Within DFT-LDA, Cu2AlGaO4 (P-3m1, #164) is found to have an atomic volume of 10 Å³/atom.

Hg3SO6 (P3_121, #152) (+1.2% biaxial strain in the (0001) plane) was studied in PET-OMat-S+D3(BJ) (machine-learned potential), where its atomic volume equals 15 Å³/atom. In the lab, unstrained Hg3SO6 (P31) shows a volume of 14.37 Å³/atom (diffraction).

Within CHGNet 0.3.0 (machine-learned potential), Co (Fd-3m, #227) is found to have an atomic volume of 11 Å³/atom. Experimentally, Co (Fm-3m) has a volume of 11.13 Å³/atom (diffraction).

V4Se3Te5 (P3m1) was studied in rev-vdW-DF2, where its atomic volume equals 23 Å³/atom.

Within PET-OMAD-S (machine-learned potential), CdHgZn2Te4 (R3m, #160) (+2.25% biaxial strain in the (0001) plane) is found to have an atomic volume of 32 Å³/atom.

Within PBE+U, KVSiO4 (P6_3, #173) is found to have an atomic volume of 17 Å³/atom.

Within DFT (PBEsol), WMoCSi (P3m1) (+2% biaxial strain in the (0001) plane) is found to have an atomic volume of 13 Å³/atom.

GeSn2 (P-3m1, #164) (at 4.5 GPa) was studied in PET-OMAD-S (machine-learned potential), where its atomic volume equals 28 Å³/atom.

Mn2ZnS3 (Immm, #71) (+1.5% uniaxial strain along [001]) was studied in MACE-MPA-0 (machine-learned potential) (remark: not the ground state), where its atomic volume equals 17 Å³/atom.

LaFeSi (P4/nmm) (at 10 GPa) was studied in r2SCAN meta-GGA, where its atomic volume equals 18 Å³/atom.

Within DFT (PBE), WMoO6 (P21/m) (+2% biaxial strain in the (001) plane) is found to have an atomic volume of 15 Å³/atom.

Sr2ZrPbO6 (P4/mmm, #123) was studied in DFT-LDA, where its atomic volume equals 14 Å³/atom.